According to r2SCAN meta-GGA, Al8N2P4SbAs in Fmm2 has a calculated band gap of 0.51 eV.
At the HSEsol+SOC level, C₄H₈N₁₂O₆ in P2₁/c, #14 shows a calculated band gap of 3.09 eV.
At the HSE06 hybrid DFT level, ordered GaAs₀.₅Sb₀.₅ in P3m1, #156 (at the lattice parameters of Ga₂PSb) shows a calculated band gap of 0.17 eV. As measured, unstrained GaAs0.5Sb0.5 (alloy, F-43m) has a band gap of 0.81 eV.
At the HSEsol level, CaInSbSe in R3m shows a calculated band gap of 1.10 eV.
According to rev-vdW-DF2, RuIr in P3̄m1, #164 (-3% biaxial strain parallel to (0001)) has a calculated band gap of 0.00 eV.
At the r²SCAN+rVV10 level, PtRhNiAl₃ in P4mm, #99 shows a calculated band gap of 0.00 eV.
According to MS1, CTe₂ in Pbcn, #60 (under an applied pressure of 2 GPa) has a calculated band gap of 0.00 eV.
According to HSE06 hybrid DFT, Zr2TiCo2Si3 in Cmc21 has a calculated band gap of 0.00 eV.
At the HSE06+D3 level, SnBiSe₃ in R3̄, #148 (-1.6% biaxial strain parallel to (0001)) shows a calculated band gap of 0.77 eV.
At the DFT (PBEsol) level, Ba₂ZrSnO₆ in P4/mmm, #123 shows a calculated band gap of 2.35 eV. Experimentally, BaZr0.5Sn0.5O3 (alloy, Pm-3m) has a band gap of 4.2 eV (UV-vis diffuse reflectance at room temperature).
According to BEEF-vdW, Au₅In₂Sn₂ in P3̄m1, #164 (under an applied pressure of 2 GPa) has a calculated band gap of 0.00 eV.
At the r2SCAN meta-GGA level, LuSbO₄ in I4₁/amd, #141 (remark: doubtful: two programs disagree under PBEsol) shows a calculated band gap of 2.83 eV.